| formula | symmetry | system | lab value | functional | result |
|---|---|---|---|---|---|
| MgGeN2 | P3m1 | +0.8% biaxial strain in the (0001) plane | unstrained MgGeN2 (Pna21): density 4.41 g/cm³ (X-ray density, X-ray powder diffraction) | GGA-PBEsol | cell length a 3.235 Å; length of lattice vector c 5.348 Å; density 4.281 g/cm3; average nearest-neighbor distance ⟨dNN⟩ 1.881 Å; shortest Mg nearest-neighbour distance 1.995 Å; longest Mg bond length in the first coordination shell 2.149 Å |
| antifluorite Na2Se | Fm-3m | - | a = 6.825 Å (anti-fluorite, 298 K), density 2.625 g/cm³ (C1) | GGA-PBEsol | cell length a 6.771 Å; density 2.674 g/cm3; average nearest-neighbor distance ⟨dNN⟩ 2.932 Å; average distance between Na and its 4 nearest neighbours 2.932 Å |
| CuAu-ordered InGaP2 | P-4m2 | +1% biaxial strain in the (001) plane | - | GGA-PBEsol | cell length a 4.031 Å; length of lattice vector c 5.633 Å; density 4.471 g/cm3; average nearest-neighbor distance ⟨dNN⟩ 2.427 Å; shortest In nearest-neighbour distance 2.529 Å; longest In bond length in the first coordination shell 2.529 Å |
| LaCo2B2 | I4/mmm | - | a = 3.616 Å (298 K) | GGA-PBEsol | cell length a 3.558 Å; length of lattice vector c 10.13 Å; density 7.212 g/cm3; average nearest-neighbor distance ⟨dNN⟩ 2.183 Å |
| B1 LiBr | - | - | a = 5.5 Å (rock-salt, powder X-ray diffraction), density 3.464 g/cm³ (298 K, given as specific gravity) | GGA-PBEsol | cell length a 5.410 Å; density 3.643 g/cm3; average nearest-neighbor distance ⟨dNN⟩ 2.705 Å; average distance between Br and its 6 nearest neighbours 2.705 Å |
| NiAs-type IrSn | - | - | a = 3.988, c = 5.567 Å (NiAs type) | GGA-PBEsol | cell length a 3.980 Å; length of lattice vector c 5.595 Å; density 13.45 g/cm3; average nearest-neighbor distance ⟨dNN⟩ 2.690 Å; shortest Ir nearest-neighbour distance 2.690 Å; longest Ir bond length in the first coordination shell 2.798 Å |
| BeNi | Pm-3m | - | a = 2.6 Å (CsCl type), density 6.25 g/cm³ (B2) | GGA-PBEsol | cell length a 2.584 Å; density 6.519 g/cm3; average nearest-neighbor distance ⟨dNN⟩ 2.237 Å |
| Sr2NBr | R-3m | - | a = 3.932, c = 21.838 Å (diffraction) | GGA-PBEsol | cell length a 3.892 Å; length of lattice vector c 21.83 Å; density 4.681 g/cm3; average nearest-neighbor distance ⟨dNN⟩ 2.764 Å; average distance between Sr and its 3 nearest neighbours 2.611 Å |
| KAsF6 | R-3m | - | a = 7.352, c = 7.235 Å (diffraction) | GGA-PBEsol | cell length a 7.453 Å; length of lattice vector c 7.204 Å; density 3.277 g/cm3; average nearest-neighbor distance ⟨dNN⟩ 1.901 Å |
| CsCl-type MgTl | - | - | a = 3.635 Å (CsCl type (B2)) | GGA-PBEsol | cell length a 3.617 Å; density 8.022 g/cm3; average nearest-neighbor distance ⟨dNN⟩ 3.133 Å |
| K4ZnAs2 | R-3m | - | a = 5.753, c = 26.866 Å (293 K, diffraction) | r²SCAN | cell length a 5.735 Å; length of lattice vector c 26.86 Å; density 2.420 g/cm3; average nearest-neighbor distance ⟨dNN⟩ 2.910 Å; shortest K nearest-neighbour distance 3.312 Å; longest K bond length in the first coordination shell 4.000 Å |
| CuAu-ordered Ga0.5Al0.5N | - | - | - | GGA-PBEsol | cell length a 3.142 Å; length of lattice vector c 4.424 Å; density 4.741 g/cm3; average nearest-neighbor distance ⟨dNN⟩ 1.908 Å; shortest Ga nearest-neighbour distance 1.948 Å; longest Ga bond length in the first coordination shell 1.948 Å |